{"formula": "cubic AgNb3", "sg": "#221", "xc": "PET-OMat-S (machine-learned potential)", "formation energy from the elements [eV atom⁻¹]": 0.2}
{"formula": "wurtzite cadmium(II) telluride", "sg": "#186", "case": "at 3 gigapascals", "xc": "HSE06@PBE", "calculated direct band gap [eV]": 1.600, "experiment": "CdTe (P63mc): band gap 1.47 eV (film, UV-Vis absorption)"}
{"formula": "rock-salt lead(II) selenide", "sg": "#225", "case": "uniaxially strained by +4.5% along [001]", "xc": "SCAN", "volume [Å3/atom]": 30, "experiment": "unstrained PbSe (Fm-3m): volume 28.71 Å³/atom (diffraction)"}
{"formula": "tetragonal lanthanum oxide chloride", "sg": "#129", "case": "at 1.5 gigapascals", "xc": "HSE06@PBE", "calculated electronic band gap [eV]": 6.1}